crystal & symmetry & theory & modulus of rigidity (G) [GPa] & elastic modulus [GPa] & lab value \\
\hline
ZnMo$_2$N & No. 194 & r2SCAN & 47 & 131 & - \\
GaTaOs$_2$ & No. 225 & r2SCAN & 143.2 & 369 & - \\
Ta3V2WSi & Cmm2 & r2SCAN & 88 & 234 & - \\
YTOS & No. 139 & PBE & 61.3 & 159 & - \\
NaCaYF6 & P3 & r2SCAN & 48.8 & 124 & - \\
Rh$_2$MnZr & No. 225 & r2SCAN & 67 & 178 & - \\
YTaO4 & I41/amd & r2SCAN & 45 & 122 & YTaO4 (P2/c): Young's modulus 182 GPa (film, nanoindentation) \\
MnInO3 & P63/mmc & PBE & 64 & 171 & - \\
ReWTa$_4$B$_4$ & No. 83 & PBE & 202 & 495 & - \\
NaBeBO3 & P21/c & r2SCAN+rVV10 & 46 & 113 & - \\
AlMn$_2$RbO$_6$ & No. 163 & r2SCAN+rVV10 & 39 & 100 & - \\
cubic nickel oxide & - & PBE & 74 & 198 & shear modulus 90.77 GPa (single crystal, 298 K), Young's modulus 231.9 GPa (single crystal, 298 K) \\